Calculated properties

VMo2P3 [R32] was studied in rMS-RPBEl, where its volume equals 14.0 Å³ per atom.

GaBP2 [P-4m2] ((110) plane strained biaxially by +1.2%) was studied in DFT (PBEsol), where its strain normal to the (110) plane equals -0.943 %.

Within RPA@r²SCAN, Li2GaScO4 [P2/m] is found to have a formation energy of -2.69 eV per atom.

NaCl-type GaN was studied in sX-LDA, where its theoretical smallest direct gap equals 3.625 eV. Experimentally, GaN (wurtzite, P63mc) has a band gap of 3.5 eV.